First-principles data

1. tetradymite-type Sb2SeTe2, +3% biaxial strain parallel to (0001): MACE-MPA-0+D3(BJ) (machine-learned potential) cell volume per atom 30 Å^3/atom; vs measured: unstrained Sb2SeTe2 (R-3m): volume 30.32 Å³/atom (302 K, diffraction)
2. monoclinic In3Ag5S4 (#8), under an applied pressure of 1 GPa: GGA-PBEsol cell volume per atom 24 Å^3/atom
3. orthorhombic Cd2HgS2Se (#44): GGA-PBE cell volume per atom 28 Å^3/atom
4. rock-salt SnSe (Fm-3m): AM05 cell volume per atom 26 Å^3/atom; vs measured: volume 27.27 Å³/atom (diffraction)
5. trigonal TaSiC2 (#156), P3m1 atomic arrangement with 12% mixed pairs: PET-OMat-S (machine-learned potential) cell volume per atom 12 Å^3/atom
6. rhombohedral ordered Cd0.5Zn0.5Se (#160): Stillinger-Weber (force field) cell volume per atom 25 Å^3/atom
7. wurtzite InAs (P63mc), -1% biaxial strain in the (11-20) plane: GGA-PBEsol cell volume per atom 28 Å^3/atom; vs measured: unstrained InAs (F-43m): volume 27.79 Å³/atom (diffraction)
8. tetragonal ordered Sr0.5Ca0.5CuSe2 (#123): MACE-MPA-0 (machine-learned potential) cell volume per atom 24 Å^3/atom
9. Cu3Au-type MnNi3: r2SCAN+rVV10 cell volume per atom 11 Å^3/atom; vs measured: volume 11.60 Å³/atom (diffraction)
10. α-BeCl2 (#72), uniaxial [001] strain of +1.5%: r2SCAN+D3(BJ) cell volume per atom 22 Å^3/atom; vs measured: unstrained BeCl2 (Ibam): volume 22.58 Å³/atom (diffraction)
11. rhombohedral CoO (#160), -2% biaxial strain parallel to (0001): GGA-PBEsol cell volume per atom 10 Å^3/atom; vs measured: unstrained CoO (Fm-3m): volume 9.71 Å³/atom (diffraction)
12. spinel Si3N4, under an applied pressure of 15 GPa: SevenNet-0+D3(BJ) (machine-learned potential) cell volume per atom 8 Å^3/atom; vs measured: Si3N4 (P63/m) at ambient pressure: volume 10.39 Å³/atom (150 K, diffraction)
13. monoclinic Bi4AsO4I (#12), uniaxial [001] strain of -0.75%: GGA-PBEsol cell volume per atom 19 Å^3/atom
14. rhombohedral ordered In1.5Ga0.5O3 (#146): PET-OMat-S (machine-learned potential) cell volume per atom 12 Å^3/atom
15. cubic LiPt (#221): AM05 cell volume per atom 12 Å^3/atom; vs measured: LiPt (P-6m2): volume 13.62 Å³/atom (diffraction)
16. tetragonal MgGeO2 (#99), under an applied pressure of 3 GPa: rev-vdW-DF2 cell volume per atom 14 Å^3/atom
17. Ga3O4 (Fd-3m), +1.6% uniaxial strain along [001]: GFN1-xTB (tight binding) cell volume per atom 12 Å^3/atom
18. SrNb2C2 (P2/m): SevenNet-l3i5 (machine-learned potential) cell volume per atom 18 Å^3/atom
19. 2H-AlN: r2SCAN+D3(BJ) cell volume per atom 10 Å^3/atom; vs measured: volume 10.43 Å³/atom (diffraction)
20. cubic AlSb (#216): SCAN cell volume per atom 29 Å^3/atom; vs measured: volume 28.86 Å³/atom (diffraction)
21. hexagonal TiSiC2 (#186), under an applied pressure of 4 GPa: CHGNet 0.3.0 (machine-learned potential) cell volume per atom 11 Å^3/atom
22. o-HfO2 (#29): MACE-MPA-0+D3(BJ) (machine-learned potential) cell volume per atom 11 Å^3/atom; vs measured: HfO2 (P21/c): volume 11.53 Å³/atom (diffraction)
23. trigonal YSc2N3 (#164), uniaxial [1-100] strain of -1.6%: GGA-PBEsol cell volume per atom 12 Å^3/atom
24. tetragonal ordered Mg0.25Hg0.75Se0.25Te0.75 (#123): MACE-MPA-0 (machine-learned potential) cell volume per atom 28 Å^3/atom
25. monoclinic ordered Ga0.25Sc0.5Al0.25N (#10): r2SCAN meta-GGA cell volume per atom 10 Å^3/atom
26. trigonal S (#154), under an applied pressure of 1.5 GPa: DFT-LDA cell volume per atom 19 Å^3/atom; vs measured: S (Fddd) at ambient pressure: volume 25.76 Å³/atom (298 K, diffraction)
27. K4Cd2CS2 (P4/mmm), at 0.5 GPa: GGA-PBE cell volume per atom 27 Å^3/atom
28. hexagonal MgO (#194): PET-OMAD-S (machine-learned potential) cell volume per atom 18 Å^3/atom; vs measured: MgO (Fm-3m): volume 9.34 Å³/atom (diffraction)
29. monoclinic RbFeTe2 (#15), +0.75% biaxial strain parallel to (100): PET-OMat-S (machine-learned potential) cell volume per atom 36 Å^3/atom
30. 3C-SiC, +0.5% biaxial strain parallel to (001): GGA-PBE cell volume per atom 11 Å^3/atom; vs measured: unstrained SiC (F-43m): volume 10.35 Å³/atom (diffraction)
31. trigonal GeVCSn (#156): PET-OMat-S (machine-learned potential) cell volume per atom 19 Å^3/atom
32. ZrGeO4 (P321), at 0.5 GPa: GGA-PBEsol cell volume per atom 21 Å^3/atom; vs measured: ZrGeO4 (I41/a) at ambient pressure: volume 10.41 Å³/atom (diffraction)